tetragonal Tl2Ba2CuO6, under uniaxial strain of -1.5% in the [001] direction by PBEsol => electronic density of states near the Fermi level (within about 0.4 eV) 0.123 states/eV per atom, total energy per atom referenced to zero strain 1.133 meV atom⁻¹
GaAs, (001)-plane biaxial strain: +3% by bond-order (force field) (remark: without LO-TO splitting) => maximum zone-center phonon frequency (no LO-TO splitting) 295 cm^-1; vs observed: unstrained GaAs (F-43m): highest zone-centre phonon = 267.5 cm⁻¹ (zone-centre TO phonon)
IrCuAl2 (Cmme), +1.2% biaxial strain in the (010) plane by PBEsol => electronic density of states near the Fermi level (within about 0.2 eV) 0.087 states/eV per atom, total energy per atom referenced to zero strain 4.380 meV atom⁻¹, average of the two in-plane principal stresses (tension taken as positive) 4.410 GPa
Li3Mn14Ag (Cm) by PBE => maximum local spin moment 3.200 Bohr magnetons
delta-WN (P-6m2), -0.8% uniaxial strain along [1-100] by PBE => average transverse strain 0.200 %
Gd2RuMnO6 (Fm-3m) by HSE03 => computed band gap 0.00 eV
GeS, nanosheet, biaxial strain ε∥ = +1.2% by GLLB-SC => mh* (harmonic average over directions) 0.743 m₀
Ta2Mo2Ge3Si5 (Amm2) by r²SCAN => volume per atom 14.6 Å3/atom
MnRu3Pt2Pd2 (Pmmm) by MACE-MPA-0 (machine-learned potential) (remark: not the ground state) => polycrystalline shear modulus in the Voigt-Reuss-Hill approximation 114.3 GPa, VRH-averaged elastic modulus E 294.9 GPa, polycrystalline Poisson's ratio ν (Hill average) 0.290, polycrystalline P-wave velocity 5.293 km s⁻¹, aggregate shear-wave velocity VS 2.880 km s⁻¹, elastic Debye temperature θD 392.5 K
SnGe (P63mc), +1.6% uniaxial strain along [11-20] by GFN1-xTB (tight binding) => total energy per atom referenced to zero strain 1.484 meV atom⁻¹, tension-positive uniaxial stress 1.067 GPa
ScAuGe (P63mc) by PBEsol => formation enthalpy -0.79 eV per atom
Zr2VRu3Si3 (Amm2), under uniaxial strain of -3% in the [100] direction by PBEsol (remark: doubtful) => total magnetic moment per atom 0.04 μ_B/atom